With PBE+D3(BJ), we obtain for Hf₃S₄Se₂ (P3̄m1) (ordered P3̄m1 structure with 17% unlike-atom pairs) a cell volume per atom of 22.4 Å³ per atom. With MACE-MPA-0 (machine-learned potential), we obtain for CsH₂AsO₄ (caesium dihydrogen arsenate) (P2₁/m) (+0.5% strain applied along the [100] axis) a cell volume per atom of 16.7 Å³ per atom. Measurements on unstrained CsH2AsO4 (Fdd2) find a volume of 15.72 Å³/atom (diffraction). With DFT (PBEsol), we obtain for 3C-carborundum (F4̄3m) (under biaxial strain of +4.5% in the (001) plane) a cell volume per atom of 10.9 Å³ per atom. In the lab, unstrained SiC (F-43m) shows a volume of 10.35 Å³/atom (diffraction). Calculations on CoNi₃ (Cmmm) (+2% biaxial strain parallel to (001), zero out-of-plane strain) with DFT (PBEsol) yield a total magnetic moment per atom of 0.93 μ_B/atom. In the lab, unstrained CoNi3 (Fm-3m) shows a saturation moment per atom of 0.9 μB (extrapolated to 0 K and infinite field, magnetic induction). With RPBE, we obtain for Ni₄SiGe (P6̄m2) (same cell size and shape as Pd₄SiGe) a calculated bandgap energy of 0.00 eV. Calculations on TaNb3N4 (P-6m2) with r2SCAN meta-GGA yield a DOS within ~0.4 eV of EF of 0.082 states/eV per atom and a total-energy difference E − E(ordered Fmm2) of -1.036 meV/atom. Calculations on Sr₂ZrRuO₆ (I4/m) with r2SCAN meta-GGA yield a DOS within ~0.2 eV of EF of 0.257 states/eV per atom, a spin polarisation of the electronic states near the Fermi level of -100 % and a maximum local spin moment of 1.458 Bohr magnetons. Calculations on an isolated sheet of CdSnO₂ with DFT (PBE) yield an average nearest-neighbor distance ⟨dNN⟩ of 2.232 angstrom, an out-of-plane distance between the outermost atoms of 1.741 angstrom, an a-axis length of 4.163 angstrom and a ⟨d⟩ from the Cd site to its 4 NNs of 2.204 angstrom. With DFT (PBE), we obtain for La₃TiAl₂O₉ (P4/mmm) a DOS within ~0.4 eV of EF of 0.162 states/eV per atom and a spin polarisation of the electronic states near the Fermi level of 32.44 %. With PET-OMat-S (machine-learned potential), we obtain for LiInCo4Se8 (F-43m) a compression modulus of 67 GPa. Calculations on cubic caesium lead fluoride with DFT (PBE) yield a cell volume per atom of 23.5 Å³ per atom. In the lab, CsPbF3 (Pm-3m) shows a volume of 21.77 Å³/atom (diffraction). Calculations on In₃GaTe₂Se₂ (P3m1) (+1% strain applied along the [11̄00] axis) with r2SCAN+D3(BJ) yield a cell volume per atom of 31.5 Å³ per atom.